Crystal  Space group  Case  Functional  Remark  Result  lab value
LaSc2BiO6  R32  -  MACE-MPA-0 (machine-learned potential)  -  volume per atom 13.6 Å³ per atom  -
ordered In0.5Ga0.5P0.5As0.5  I212121  [010] axis strained uniaxially by -0.5%  HSE06@PBE  -  theoretical lowest direct band-gap energy E_dir 1.118 eV  -
AlB3Sb4  C2/m  -  rVV10  -  DOS near EF (about ±0.4 eV) 0.109 states/eV per atom  -
Ru7Co  Im-3m  -  GGA-PBEsol  -  DOS near EF (about ±0.2 eV) 1.818 states/eV per atom; spin polarisation near the Fermi level -4.32 %; highest spin magnetic moment among all atomic sites 1.502 Bohr magnetons  -
ordered PbS0.875Se0.125  P2/m  (001) plane strained biaxially by +0.75%  GGA-PBEsol  -  volume per atom 26.2 Å³ per atom  -
aluminium nitride  P-6m2  -  LDA  without LO-TO splitting  highest Γ-point phonon frequency 864 cm-1  AlN (F-43m): highest zone-centre phonon = 646 cm⁻¹ (film, infrared spectroscopic ellipsometry)
Hf3NbC2N2  Cm  -4.5% uniaxial strain along [001]  GGA-PBE  -  distance from niobium to the furthest atom in its first coordination sphere 2.334 Å; mean transverse strain ε_trans 1.154 %  -
ordered SnSe1.25S0.75  Cm  [001] axis strained uniaxially by +4.5%  MACE-MPA-0+D3(BJ) (machine-learned potential)  -  E_strain 3.706 meV atom⁻¹; longitudinal stress in uniaxial tension (+) or compression (−) 1.066 GPa  -
TiSnS4  -  sheet  GGA-PBE  -  electron affinity χ 6.31 eV  -
ZnSnO2  Imma  -  LDA  -  me* 0.23 mₑ  -
YCN  C2/m  -  GGA-PBEsol  -  volume per atom 13.7 Å³ per atom  -
wurtzite GaP  P63mc  -0.8% uniaxial strain along [0001]  HSE06@PBE  -  theoretical E_gap 2.08 eV  GaP (P63mc): band gap = 2.19 eV (nanostructure, film, 10 K, photoluminescence excitation)
CaAl2Si2-type BaCd2As2  -  -  PBE0@PBE  doubtful: differences from other cells or methods may come from unequal k-meshes, smearings or other settings  theoretical lowest direct band-gap energy E_dir 1.274 eV  band gap = 0.4 eV (CaAl2Si2-type trigonal, ceramic, four-probe electrical resistivity versus temperature)
Sc7AlN8  C2/m  -  GGA-PBE  doubtful: the gap is so narrow that the bands may be crossed or inverted  theoretical lowest direct band-gap energy E_dir 0.873 eV  -
Y2CdSe4  P3m1  -  LDA  without LO-TO splitting  highest Γ-point phonon frequency 323 cm-1  -
MgLaNi2S6  Fm-3m  -  PET-OMat-S (machine-learned potential)  -  second-order elastic constant C11 121.2 GPa; second-order elastic constant C12 70.15 GPa; second-order elastic constant C44 -3.47 GPa  -